Simulation summary

scandium manganese aluminum carbide (ScMn2AlC) [P4/mmm], ↑↓↑↓ spin stacking of (001) planes; DFT-LDA; V/N: 12.2 A^3/atom
wurtzite AlN [P6_3mc], ε_biax = -1% in the (10-10) plane; DFT (PBE); V/N: 10.5 A^3/atom [measured: unstrained AlN (P63mc): volume = 10.43 Å³/atom (diffraction)]
Pd6Ge2Si [P-6]; MACE-MPA-0 (machine-learned potential); V/N: 15.2 A^3/atom
SiGeP2O [P21]; DFT (PBEsol); V/N: 18.6 A^3/atom
intermetallic FePtPdNi [Pmmm], ε_biax = -1.5% in the (010) plane; EAM (force field); V/N: 12.7 A^3/atom
intermetallic CaY6Au [P-6m2]; PET-OMAD-S (machine-learned potential); V/N: 28.4 A^3/atom
ordered Si0.5Ge0.25Sn0.25 [P3m1], ε_biax = -3% in the (0001) plane; DFT (PBE); V/N: 23.7 A^3/atom
hcp Li; MEAM (force field); V/N: 21.3 A^3/atom [measured: volume = 21.34 Å³/atom (78 K, diffraction)]